* N1 Nb1 (Fm3̄m): SevenNet-l3i5 (machine-learned potential) bulk modulus 302 GPa; vs measured: bulk modulus = 319 GPa (on a polycrystal)
* Pb3 Si1 (R3m): MACE-MPA-0 (machine-learned potential) bulk modulus 35 GPa
* Ga5 N6 Sc1 (Cm): PET-OMat-S (machine-learned potential) bulk modulus 159 GPa
* zinc-blende GaP (F-43m): r2SCAN meta-GGA bulk modulus 90 GPa; vs measured: bulk modulus = 87.5 GPa (zinc blende, single crystal, single-crystal XRD in diamond anvil cell)
* B2 TiFe: MACE-MPA-0 (machine-learned potential) bulk modulus 175 GPa
* Cs1 I3 Pb1 (Pm3̄m), keeping the CsPbBr₃ lattice: r2SCAN meta-GGA bulk modulus 39 GPa; vs measured: unstrained Cs1 I3 Pb1 (orthorhombic Pnma): bulk modulus = 27.7 GPa (298 K, synchrotron XRD)
* 3R-WS₂ (R3m): DFT-LDA bulk modulus 73 GPa; vs measured: WS2 (P63/mmc): bulk modulus = 61 GPa
* Cu2 Na1 (Fd3̄m): DFT (PBEsol) bulk modulus 71 GPa
* Al2 As1 In1 P2 (Imm2): PET-OMAD-S (machine-learned potential) bulk modulus 71 GPa
* Nb2 P3 Ta1 (Cm): PET-OMat-S+D3(BJ) (machine-learned potential) bulk modulus 204 GPa
* Al4 Cu1 Pt3 (R3): PET-OMat-S (machine-learned potential) bulk modulus 166 GPa
* C1 N1 V1 W1 (P3m1): SevenNet-l3i5 (machine-learned potential) bulk modulus 308 GPa
* Ag2 Ga1 Tb1 (Fm3̄m): PET-OMat-S (machine-learned potential) bulk modulus 75 GPa
* K6O2BrI (P4/mmm): DFT (PBE) bulk modulus 19 GPa
* Al2 Ga3 In1 P6 (Pm): DFT (PBE) bulk modulus 75 GPa
* As1 Ga4 P2 Sb1 (Cm): GFN1-xTB (tight binding) bulk modulus 62 GPa
* L12 LaPd3 (Pm-3m): DFT (PBEsol) bulk modulus 131 GPa
* Si (Ia-3): MACE-MPA-0 (machine-learned potential) bulk modulus 67 GPa; vs measured: bulk modulus = 117 GPa (Si-III (bc8), pressure derivative fixed at 5, compression)
* TiSiC2 (R3m): DFT (PBEsol) bulk modulus 189 GPa
* Ni2 Pd1 (P6₃/mmc): MEAM (force field) bulk modulus 175 GPa
* N5 Sc3 Y2 (C2/m): MACE-MPA-0+D3(BJ) (machine-learned potential) bulk modulus 190 GPa
* La1 Te1 (Fm3̄m), keeping the YTe lattice: PET-MAD-S 1.6 (machine-learned potential) bulk modulus 101 GPa; vs measured: unstrained La1 Te1 (Fm-3m): bulk modulus = 55 GPa
* zinc-blende CdTe (F-43m): DFT (PBE) bulk modulus 35 GPa; vs measured: bulk modulus = 42.5 GPa (zincblende, ultrasonic)
* Al4 Cu1 Ru1 (I422): PET-OMat-S (machine-learned potential) bulk modulus 76 GPa
* Co1 Ru1 Si2 (P4/mmm): MACE-MPA-0 (machine-learned potential) bulk modulus 264 GPa
* Ba1 O3 Ti1 (Pm3̄m), keeping the BaPbO₃ lattice: DFT (PBEsol) bulk modulus 52 GPa; vs measured: Ba1 O3 Ti1 (tetragonal perovskite, P4mm): bulk modulus = 124.6 GPa (290 K, high-pressure neutron powder diffraction)
* WP (P-6m2): PET-OMat-S (machine-learned potential) bulk modulus 231 GPa
* Br1 I5 Pb3 (P3m1): rVV10 bulk modulus 17 GPa
* wurtzite InN (P63mc): DFT (PBE) bulk modulus 120 GPa; vs measured: bulk modulus = 126 GPa (wurtzite)
* Ti4FeIr2Cu (R-3m): MACE-MPA-0 (machine-learned potential) bulk modulus 177 GPa
* ordered Sc₀.₅Al₀.₅N (P4/mmm), keeping the ScGaN₂ lattice: PET-OMAD-S (machine-learned potential) bulk modulus 185 GPa
* HfMoN2 (P-6): PET-OMat-S (machine-learned potential) bulk modulus 274 GPa